| compound | space group | functional | remark | result | lab value |
|---|---|---|---|---|---|
| SrCa(O2)3 | Pm-3, cubic | DFT (PBE) | - | largest atomic magnetic moment 0.22 μB; J_s 0.23 T; magnitude of the spin polarisation P at the Fermi energy 100 %; energetic preference for ferromagnetism over the lowest-lying alternative ordering 11 meV per magnetic atom | - |
| rubidium chromium oxide (RbCrO2) | R-3m, rhombohedral | DFT (r2SCAN) | the magnetic order is undecided | largest atomic magnetic moment 2.51 μB; J_s 0.67 T; energetic preference for ferromagnetism over the lowest-lying alternative ordering -0.3 meV per magnetic atom | - |
| Co2RhPt | P4/mmm | DFT (r2SCAN) | - | largest atomic magnetic moment 2.22 μB; J_s 1.22 T; magnitude of the spin polarisation P at the Fermi energy 55 %; energetic preference for ferromagnetism over the lowest-lying alternative ordering 52 meV per magnetic atom | - |
| uranium molybdenum antimonide (U3MoSb5) | P6_3/mcm, hexagonal | r²SCAN+rVV10 | - | largest atomic magnetic moment 2.55 μB; J_s 0.23 T; magnitude of the spin polarisation P at the Fermi energy 25 %; energetic preference for ferromagnetism over the lowest-lying alternative ordering -4 meV per magnetic atom | - |
| calcium lanthanum iron oxide (Ca3LaFe4O12) | Cm, monoclinic | DFT (r2SCAN) | - | largest atomic magnetic moment 3.29 μB; J_s 0.00 T; magnitude of the spin polarisation P at the Fermi energy 0.0 %; energetic preference for ferromagnetism over the lowest-lying alternative ordering -30 meV per magnetic atom | - |
| iron(III) selenide | Imm2, orthorhombic | DFT (r2SCAN) | - | largest atomic magnetic moment 3.39 μB; J_s 0.00 T; energetic preference for ferromagnetism over the lowest-lying alternative ordering -502.7 meV per magnetic atom | - |
| lithium yttrium rhodium silicide (LiY4RhSi4) | P2_1/m, monoclinic | DFT (r2SCAN) | - | largest atomic magnetic moment 0.13 μB; J_s 0.04 T; magnitude of the spin polarisation P at the Fermi energy 2 %; energetic preference for ferromagnetism over the lowest-lying alternative ordering 23 meV per magnetic atom | - |
| ZrCoGa intermetallic | P-62m, hexagonal | DFT (r2SCAN) | - | largest atomic magnetic moment 0.98 μB; J_s 0.07 T; magnitude of the spin polarisation P at the Fermi energy 6 %; energetic preference for ferromagnetism over the lowest-lying alternative ordering -27.3 meV per magnetic atom | - |
| Eu3Y3O2N4 | P4/mmm, tetragonal | DFT (r2SCAN) | the magnetic order is undecided | largest atomic magnetic moment 6.47 μB; J_s 0.00 T; magnitude of the spin polarisation P at the Fermi energy 0.0 %; energetic preference for ferromagnetism over the lowest-lying alternative ordering -2 meV per magnetic atom | - |
| indium titanium chloride (InTiCl3) | Pnma, orthorhombic | r²SCAN+rVV10 | - | largest atomic magnetic moment 1.34 μB; J_s 0.00 T; energetic preference for ferromagnetism over the lowest-lying alternative ordering -99 meV per magnetic atom | - |
| barium copper oxide (Ba4CuO5) | P2_1/m, monoclinic | DFT (r2SCAN) | - | largest atomic magnetic moment 0.50 μB; J_s 0.00 T; energetic preference for ferromagnetism over the lowest-lying alternative ordering -88 meV per magnetic atom | - |
| GdPd7B2 | C222 | DFT (r2SCAN) | the magnetic order is undecided | largest atomic magnetic moment 7.01 μB; J_s 0.00 T; magnitude of the spin polarisation P at the Fermi energy 0.0 %; energetic preference for ferromagnetism over the lowest-lying alternative ordering -1 meV per magnetic atom | - |
| Hf7Ti5Sb4As2 | Immm | DFT (r2SCAN) | - | largest atomic magnetic moment 0.50 μB; J_s 0.00 T; magnitude of the spin polarisation P at the Fermi energy 0.0 %; energetic preference for ferromagnetism over the lowest-lying alternative ordering -12 meV per magnetic atom | - |
| gadolinium tantalum germanide (GdTa3Ge) | Pmmn, orthorhombic | DFT (r2SCAN) | - | largest atomic magnetic moment 7.27 μB; J_s 0.00 T; magnitude of the spin polarisation P at the Fermi energy 0.0 %; energetic preference for ferromagnetism over the lowest-lying alternative ordering -1 meV per magnetic atom | - |
| iron(II) oxide | P2/m, monoclinic | r²SCAN+U | - | largest atomic magnetic moment 3.34 μB; J_s 0.00 T; energetic preference for ferromagnetism over the lowest-lying alternative ordering -62.5 meV per magnetic atom | FeO (Fm-3m): ordered moment = 4.03 μB (for Fe, for the composition Fe₀.₉₉O, at 8 K, by neutron diffraction, on a powder) |
| Ta4WOsTe2 | P4mm | r²SCAN+rVV10 | the magnetic order is undecided | largest atomic magnetic moment 0.22 μB; J_s 0.01 T; magnitude of the spin polarisation P at the Fermi energy 4 %; energetic preference for ferromagnetism over the lowest-lying alternative ordering 0.0 meV per magnetic atom | - |